r2SCAN+rVV10 run on PbZnS₂ (space group No. 122) finished: hole mass (harmonic mean over directions) = 0.856 m_e
SevenNet-l3i5 (machine-learned potential) run on Nb₃Ti₄Ge₄ (space group No. 71) finished: formation energy = -0.5 eV/atom
GGA-PBEsol run on Sr₄ZnCdPb₄O₂S₁₂ (space group No. 81) finished: lowest optical phonon at the zone centre (negative if imaginary) = 37.99 cm⁻¹
HSE run on CsPH (space group No. 1) finished: formation energy = -0.4 eV/atom
r2SCAN+rVV10 run on Nb₂CrMo (space group No. 123) finished: density of states within about 0.2 eV of the Fermi level = 0.745 states/eV per atom, mean Fermi velocity = 6.234 10⁵ m/s
r²SCAN run on B2 uranium monobismuthide (remark: doubtful; without LO-TO splitting) finished: highest zone-center phonon = 92 cm-1
HSE run on K₆Fe₂O₅ (space group No. 8), uniaxial strain ∥ [001]: +1.6%, transverse dimensions constant finished: mean distance to the nearest neighbour = 2.242 Å, shortest distance from O to its first shell of neighbours = 1.852 Å, longest distance from O to its first shell of neighbours = 1.893 Å
GGA-PBEsol run on NiPd3Te6 (space group R3m) finished: volume = 22 Å³/atom
GGA-PBEsol run on Mn₇Sn (space group No. 139) (remark: not the ground state; doubtful) finished: volume = 12 Å³/atom
optB88-vdW run on indium selenide iodide (space group No. 156) finished: volume = 32 Å³/atom [experiment: InSeI (I41/a): volume = 36.45 Å³/atom (diffraction)]
HSE run on ZrCoNi (space group No. 63) finished: calculated band gap = 0.0 eV
r2SCAN+D3(BJ)-ATM run on disodium oxide (space group No. 227), (111) in-plane biaxial strain of +1% finished: calculated band gap = 1.4 eV
HSE run on Ag₂YGaGeO₆ (space group No. 5), at a pressure of 3 GPa finished: calculated band gap = 2.8 eV
r²SCAN run on URuSb₂ (space group No. 129) (remark: doubtful) finished: volume = 23 Å³/atom
r²SCAN run on Hf₂NiCu₃AlGa (space group No. 156), at a pressure of 2.5 GPa finished: volume = 14 Å³/atom
vdW-DF-C09 run on Sc₂InSe (space group No. 166) finished: density of states within about 0.2 eV of the Fermi level = 0.561 states/eV per atom, mean Fermi velocity = 3.815 10⁵ m/s
GGA-PBEsol run on RbTlRuF₆ (space group No. 216) (remark: doubtful: the average over energy may be far from the value at the Fermi level itself, and can even change the other way) finished: density of states within about 0.2 eV of the Fermi level = 0.881 states/eV per atom
HSE run on MoSi7C8 (space group P3m1) finished: density of states within about 0.4 eV of the Fermi level = 0.077 states/eV per atom
r2SCAN+rVV10 run on carbon dioxide (space group No. 136), P42/mnm before relaxation finished: energy relative to the R-3c structure = -0.97 meV/atom
HSE06@PBE run on sodium metaantimonate (space group No. 63), -1% strain applied along the [010] axis finished: calculated band gap = 2.6 eV [experiment: unstrained NaSbO3 (ilmenite, R-3): band gap = 3.6 eV]
r²SCAN run on InB₂Sb₃ (space group No. 44) finished: volume = 23 Å³/atom
PET-OMat-S (machine-learned potential) run on Cs₃ReH₆ (space group No. 225) finished: formation energy = -0.1 eV/atom
PET-MAD-S 1.6 (machine-learned potential) run on L12 Pt₃Ag (space group No. 221), +0.75% strain applied along the [111] axis finished: energy relative to the unstrained cell = 0.490 meV/atom, uniaxial stress, positive in tension = 1.269 GPa
rSCAN run on SrCu₂GeS₄ (space group No. 121) finished: volume = 20 Å³/atom [experiment: SrCu2GeS4 (P32): volume = 20.81 Å³/atom (diffraction)]